crystal	symmetry	case	lab value	method	remark	result
Ni2FeY3	P4/mmm	-	-	MACE-MPA-0 (machine-learned potential)	-	stiffness matrix element C44 26.06 GPa; VRH Poisson's ratio 0.301; longitudinal sound velocity v_l (polycrystalline) 4.203 km s⁻¹; shear sound speed (polycrystalline) 2.244 km s⁻¹; elastic-constant Debye temperature T_D 276.8 K
Ge13C	I-4m2	-	-	r²SCAN+SOC	doubtful: it includes the strain energy of another functional's geometry	formation energy 0.20 eV/atom
Ga4HgP4Te	R3m	(0001) plane strained biaxially by -1.2%	-	PET-OMat-S (machine-learned potential)	without LO-TO splitting	highest Γ-point phonon frequency 362 cm-1
ordered In0.5Al0.5Te	C2/m	-	-	DFT-PBEsol	-	volume 35.2 A^3/atom
ordered Sn0.3Si0.7	I-4m2	(001) plane strained biaxially by -1.5%	-	DFT-PBEsol	-	calculated VBM–CBM gap 0.00 eV
BaPdAlSi2	I-4m2	-	-	r²SCAN+rVV10	-	average DOS within approximately ±0.2 eV of the Fermi level 0.273 states/eV per atom
AlCu2Ni2	I4/mmm	(001) plane strained biaxially by +2%	-	DFT-r2SCAN	-	average DOS within approximately ±0.2 eV of the Fermi level 0.458 states/eV per atom; E(ε) − E(0) 2.987 meV/atom; mean biaxial stress (tension positive) 2.012 GPa
NaB2NbO6	R-3	-	-	MACE-MPA-0 (machine-learned potential)	-	stiffness matrix element C44 11.55 GPa; VRH Poisson's ratio 0.243
HfCa2Ba4O8	I4/mmm	-	-	MACE-MPA-0 (machine-learned potential)	-	formation energy -2.88 eV/atom
V6Ge2P	P-62m	-	-	PET-OMat-S (machine-learned potential)	-	stiffness matrix element C44 97.01 GPa; VRH Poisson's ratio 0.297; longitudinal sound velocity v_l (polycrystalline) 6.548 km s⁻¹; shear sound speed (polycrystalline) 3.521 km s⁻¹; elastic-constant Debye temperature T_D 490.9 K
MoPt	Pmma	-0.5% uniaxial strain along [001]	-	MEAM (force field)	-	lowest q = 0 optical phonon frequency ν_opt (minus sign if imaginary) 82.29 cm-1
PbSnK2F6	Pm	-	-	rev-vdW-DF2	doubtful	conduction-band effective mass 0.89 m_e
cinnabar (HgS)	-	-	volume = 23.55 Å³/atom (diffraction)	r²SCAN+D3(BJ)	-	volume 24.1 A^3/atom
Ga2Al2SbAs3	Pmm2	(001)-plane biaxial strain: +1.5%, cell clamped out of plane	-	DD-RSH-CAM	-	calculated E_g^dir 1.282 eV
ordered Sn0.5Ge0.5O2	P21/c	-	-	DFT-r2SCAN	-	Γ-point frequency of the computational cell's topmost phonon branch 727.7 cm-1; formation energy referenced to the Pa-3 phases of SnO2 and GeO2 -3.291 meV/atom
InCuAgY	F-43m	-	-	DFT-PBEsol	without LO-TO splitting	highest Γ-point phonon frequency 176 cm-1
Bi3AlGa3As	Pm	-	-	r²SCAN+SOC	-	formation energy -0.06 eV/atom
Ti3Ni	P4/mmm	-	-	DFT-r2SCAN	doubtful	λ 0.660
NbTiHfC3	I4mm	-	-	r²SCAN+D3(BJ)+SOC	-	average DOS within approximately ±0.2 eV of the Fermi level 0.240 states/eV per atom
MnNi4	Immm	-	-	DFT-HSE06	doubtful: it relaxed to a cell whose proportions differ from the given one's by over 8%	volume 11.8 A^3/atom
Nb6Cu3Ag	Amm2	-1.5% biaxial strain in the (010) plane	-	DFT-PBEsol	-	lowest q = 0 optical phonon frequency ν_opt (minus sign if imaginary) 54.32 cm-1
AuTiZr2N	P4/mmm	-	-	MACE-MPA-0 (machine-learned potential)	-	Hill-averaged shear modulus G_H 61.58 GPa; modulus of elasticity (Hill average) 160.9 GPa; stiffness matrix element C11 237.9 GPa; stiffness matrix element C12 78.28 GPa; stiffness matrix element C13 99.30 GPa; stiffness matrix element C33 217.0 GPa
Hf2GePtS8	C2/m	-	-	DFT-r2SCAN	-	conduction-band effective mass 0.40 m_e
Sn2GeSe3	P3m1	-	-	DFT (LDA)	-	Hill-averaged shear modulus G_H 26.74 GPa; modulus of elasticity (Hill average) 68.09 GPa; stiffness matrix element C11 107.3 GPa; stiffness matrix element C12 25.70 GPa; stiffness matrix element C13 35.13 GPa; stiffness matrix element C33 58.21 GPa